DFT results

[linear response in r2SCAN] LiBa4Ag3 [Pmm2]: electron-phonon coupling λ = 0.37
[linear response in r2SCAN] In3Sr4 [R-3]: electron-phonon coupling λ = 0.59
[linear response in r2SCAN] praseodymium monosilicide [Pnma]: electron-phonon coupling λ = 0.40
[linear response in r2SCAN] Ga3Se4 [Fd-3m]: electron-phonon coupling λ = 0.58
[linear response in r2SCAN] TiSc2N3 [C2/m], spin-orbit: if heavy: electron-phonon coupling λ = 0.36
[linear response in r2SCAN] Al2PdSr2 [C2/c]: electron-phonon coupling λ = 0.42
[linear response in r2SCAN] NaCl-type zirconium monoarsenide: electron-phonon coupling λ = 0.91
[linear response in r2SCAN] Ga6La2Sr [P6/mmm]: electron-phonon coupling λ = 0.71
[linear response in r2SCAN] Zr2O [P-3m1]: electron-phonon coupling λ = 0.36
[linear response in PBEsol] RuTcZrSc [F-43m]: electron-phonon coupling λ = 0.57
[linear response in r2SCAN] Zr2CN [R-3m]: electron-phonon coupling λ = 0.49
[linear response in r2SCAN] ZrMg2N2 [P-3m1]: electron-phonon coupling λ = 0.34
[linear response in r2SCAN] Al2La3 [Imm2], spin-orbit: if heavy: electron-phonon coupling λ = 0.61
[linear response in r2SCAN] Zn5Ag5Sr2 [Pmmm]: electron-phonon coupling λ = 0.50
[linear response in r2SCAN] Nb4SiC3 [P6_3/mmc]: electron-phonon coupling λ = 0.83
[linear response in PBEsol] dizirconium silicide [I4/mcm]: electron-phonon coupling λ = 0.21
[linear response in r2SCAN] CrB-type vanadium monoboride [Cmcm]: electron-phonon coupling λ = 0.20
[linear response in r2SCAN] NiZr4P [P4/mcc]: electron-phonon coupling λ = 0.58
[linear response in r2SCAN] Pd3Sr2As3 [Immm]: electron-phonon coupling λ = 0.44
[linear response in r2SCAN] YCa2O3 [Immm]: electron-phonon coupling λ = 0.38
[linear response in r2SCAN] V2Ti2C3 [C2/m]: electron-phonon coupling λ = 0.26
[linear response in r2SCAN] Zr2SiN [P63/mmc]: electron-phonon coupling λ = 0.76
[linear response in r2SCAN] scandium monosulfide [P6_3/mmc]: electron-phonon coupling λ = 0.30; vs expt.: ScS (rocksalt, Fm-3m): electron–phonon coupling constant = 0.61 (ceramic, by McMillan's formula, specific heat with McMillan formula)
[linear response in r2SCAN] W7Ti [P4/mmm]: electron-phonon coupling λ = 0.17